DFT results

[DFT-r2SCAN] GaPtNiCa₂ (Imm2, #44), at 1.5 GPa: volume = 19.7 Å³ per atom
[DFT-r2SCAN] Al₂SrTe₄ (P4/nbm, #125): volume = 33.8 Å³ per atom
[MS1] NbNi2 (Immm), +3.6% biaxial strain in the (001) plane, other dimensions held: average DOS within approximately ±0.2 eV of the Fermi level = 0.729 states/eV per atom, average Fermi velocity = 3.502 10⁵ m/s, strain energy = 45.13 meV/atom, mean in-plane stress (negative in compression) = 14.72 GPa
[DFT-PBEsol] CsKLa2O4 (P-6m2): second-order elastic constant C13 = 30.90 GPa, second-order elastic constant C33 = 104.8 GPa, second-order elastic constant C44 = 16.50 GPa, VRH Poisson's ratio = 0.306, aggregate compressional wave velocity V_P = 4.545 km/s, polycrystalline transverse sound velocity = 2.404 km/s
[DFT-PBEsol] Sn₄PbSeTe₄ (I4mm, #107) (remark: without LO-TO splitting): top zone-centre optical mode = 129 cm-1
[r2SCAN-L] Zn₅MgS₃Se₃ (P3m1, #156): calculated VBM–CBM gap = 1.95 eV
[DFT-PBEsol] AgBaGe (P6̄m2, #187): electronic mean free path ℓ at 300 K = 2.781 nm
[DFT-r2SCAN] hcp Au (P63/mmc), started as hcp: mass density = 18.62 g/cm3, ⟨d_NN⟩ = 2.885 Å, cell length a = 2.885 Å, lattice parameter c = 4.872 Å, minimum distance from Au to any other atom = 2.885 Å [experiment: a = 2.9, c = 4.88 Å (diffraction); Au (ccp, Fm-3m): density 19.32 g/cm³ (293 K)]
[DFT-r2SCAN] CdCaSrS₃ (C2/c, #15) (remark: without LO-TO splitting): top zone-centre optical mode = 287 cm-1
[DFT-PBEsol] InBa₂ (I4/mcm, #140): basal-plane ρλ = 46.52 10⁻¹⁶ Ω m², ρ_0 × λ (∥ c) = 20.08 10⁻¹⁶ Ω m², VRH Poisson's ratio = 0.291, aggregate compressional wave velocity V_P = 2.501 km/s, polycrystalline transverse sound velocity = 1.358 km/s, θ_D^el = 126.3 K
[HSE12+SOC] Pt₂NbSe₃Te₃ (P3m1, #156): average DOS within approximately ±0.2 eV of the Fermi level = 0.244 states/eV per atom
[DD-RSH-CAM] α-quartz GeO₂, -3% biaxial strain in the (0001) plane: calculated lowest direct bandgap = 7.902 eV [experiment: unstrained GeO2 (hexagonal, quartz type, P3121): band gap 6.6 eV]